DFT results

GeSc$_2$SeTe$_3$ (Imm2) was studied in RPBE, where its calculated minimum direct energy gap equals 0.227 eV.
Ti$_2$LaKO$_6$ (I$\bar{4}$2m) was studied in GGA-PBEsol, where its unit-cell parameter a equals 5.466 Å, its unit cell dimension c equals 7.851 Å, its density ρ equals 5.234 g cm⁻³, its mean nearest-neighbour distance equals 2.079 Å, its shortest O nearest-neighbour distance equals 1.955 Å and its longest center-to-vertex distance in the O coordination polyhedron equals 1.963 Å.
SnGeO$_4$ (Cmmm) (-1% biaxial strain in the (001) plane) was studied in GGA-PBEsol, where its atomic volume equals 10.7 Å^3/atom.
Within r²SCAN, InGaSTe (Pm) is found to have a calculated minimum direct energy gap of 1.415 eV.
Al$_4$C$_2$Ge (R3m) (at 2 GPa) was studied in GGA-PBE, where its unit-cell parameter a equals 3.211 Å, its unit cell dimension c equals 33.63 Å, its density ρ equals 3.394 g cm⁻³, its mean nearest-neighbour distance equals 2.124 Å, its shortest Ge nearest-neighbour distance equals 2.555 Å and its longest center-to-vertex distance in the Ge coordination polyhedron equals 2.555 Å.
2H-Au (-1.6% biaxial strain in the (11-20) plane) was studied in GGA-PBE, where its atomic volume equals 17.9 Å^3/atom. In the lab, unstrained Au (P63/mmc) shows a volume of 17.77 Å³/atom (diffraction).
TiNb4Ru5 (P4/mmm) (+1.8% shear strain between [001] and [100]) was studied in WC, where its D(E) averaged from about 0.2 eV below to about 0.2 eV above E$_F$ equals 1.031 states/eV per atom.
CeO$_2$ (I4$_1$/amd) was studied in GGA-PBEsol, where its bulk elastic modulus equals 130 GPa. In experiments on CeO2 (fluorite, Fm-3m), the bulk modulus is 204 GPa (300 K).
NiSc$_3$Si$_3$ (C2/m) (-3% biaxial strain in the (001) plane) was studied in MACE-MPA-0 (machine-learned potential), where its atomic volume equals 16.1 Å^3/atom.
Au$_3$RbSe$_2$ (P$\bar{3}$m1) (+3.6% biaxial strain in the (0001) plane, other dimensions held) was studied in GLLB-SC, where its harmonic mean of the directional hole effective masses equals 0.647 m_0.
In2GaAlO6 (Cm) was studied in GGA-PBE, where its average electron effective mass equals 0.22 m_0.
V$_3$ZrSi$_4$ (Pm) was studied in PET-OMat-S (machine-learned potential) (remark: without LO-TO splitting), where its highest optical phonon frequency at Γ equals 457 cm⁻¹.
Within r²SCAN, AlScO$_3$ (Imma) is found to have an atomic volume of 9.5 Å^3/atom. Experimentally, AlScO3 (Pnma) has a volume of 9.30 Å³/atom (283 K, diffraction).
Within HSE06@PBE, Mg$_2$PbSeTe$_2$ (Imm2) (-1% uniaxial strain along [010]) is found to have a calculated minimum direct energy gap of 2.161 eV.
Within MACE-MPA-0 (machine-learned potential), FeYBC (P4mm) is found to have an enthalpy of formation of -0.23 eV/atom.
CuAgCl$_2$ (P3m1) (+1.2% biaxial strain in the (0001) plane) was studied in PET-OMat-S (machine-learned potential), where its total energy per atom referenced to zero strain equals 0.755 meV/atom and its mean in-plane normal stress in the tension-positive convention equals 0.371 GPa.